{"formula": "cubic BaPtAs", "xc": "r2SCAN+rVV10", "phonon cutoff frequency [cm-1]": 238, "phonon band center [cm-1]": 118, "Debye temperature Θ_D based on the mean phonon frequency ⟨ω⟩ [K]": 226, "largest gap in the vibrational density of states (VDOS) [cm-1]": 73, "energy of zero-point lattice vibrations [meV per atom]": 22.0, "constant-volume specific heat capacity at 298 K [J/g·K]": 0.177, "experiment": "BaPtAs (P63/mmc): Debye temperature = 211 K (calorimetric, low-temperature specific heat)"}
{"formula": "Sr6MnN5", "sg": "P63/mcm", "case": "at 300 K", "xc": "r²SCAN", "upper cut-off frequency enclosing 50% of the integrated spectral thermal conductivity κ(ω) [cm-1]": 46, "upper cut-off frequency enclosing 90% of the integrated spectral thermal conductivity κ(ω) [cm-1]": 143}
{"formula": "Sc3IrO6", "sg": "#148", "xc": "r²SCAN", "electron polaron coupling constant α": 3.43, "E_b (electron polaron) [meV]": 259, "α_h": 3.17, "polaron binding energy for holes [meV]": 238, "average LO phonon energy [meV]": 72}
{"formula": "BiCuMo2O8", "sg": "#1", "xc": "r2SCAN + spin-orbit coupling", "remark": "The undoped crystal's own electrons and holes change the coefficient by 10 μV/K or more up to 10¹⁸ per cm³ at 600 K and up to 10²⁰ at 900 K, and the second set's often at heavier doping and lower temperature too. Those values, of which some even have their sign reversed, hang on the gap, and on giving electrons and holes the same relaxation time. r2SCAN usually makes a gap too narrow. HSE06 gives these bands a gap of 1.65 eV; The holes are so heavy that they may hop rather than move in bands, which the calculation assumes", "intrinsic conductivity per unit relaxation time (σ/τ) at T = 600 K [×10¹⁸ per Ω m s]": 0.0030, "intrinsic conductivity per unit relaxation time (σ/τ) at T = 900 K [×10¹⁸ per Ω m s]": 0.076}
{"formula": "SmMgIn", "sg": "#189", "case": "p-type conduction", "xc": "HSE06", "largest ratio of power factor to scattering time at 300 K [×10¹⁰ W/(m K² s)]": 1.8, "largest ratio of power factor to scattering time at 600 K [×10¹⁰ W/(m K² s)]": 6.1, "largest ratio of power factor to scattering time at 900 K [×10¹⁰ W/(m K² s)]": 8.7}
{"formula": "Na2H4Te2O7", "sg": "P-1", "case": "electrons", "xc": "r2SCAN + spin-orbit coupling", "Seebeck coefficient at 300 K and a carrier concentration of 1e+18 cm⁻³ [μV K⁻¹]": -660, "Seebeck coefficient at 300 K and a carrier concentration of 1e+19 cm⁻³ [μV K⁻¹]": -462, "Seebeck coefficient at 300 K and a carrier concentration of 1e+20 cm⁻³ [μV K⁻¹]": -266, "Seebeck coefficient at 300 K and a carrier concentration of 1e+21 cm⁻³ [μV K⁻¹]": -92}
{"formula": "Bi2Ti2O7", "sg": "Fd-3m", "case": "holes", "xc": "r2SCAN + spin-orbit coupling", "largest ratio of power factor to scattering time at 300 K [×10¹⁰ W/(m K² s)]": 36, "largest ratio of power factor to scattering time at 600 K [×10¹⁰ W/(m K² s)]": 41, "largest ratio of power factor to scattering time at 900 K [×10¹⁰ W/(m K² s)]": 44}
{"formula": "CaAg2SnF8", "sg": "#10", "xc": "HSE06", "electronic dielectric constant": 2.37, "refractive index (RI)": 1.54, "optical birefringence": 0.030, "sub-bandgap reflectance": 0.045, "optical polarizability [Å³ per formula unit]": 13.0}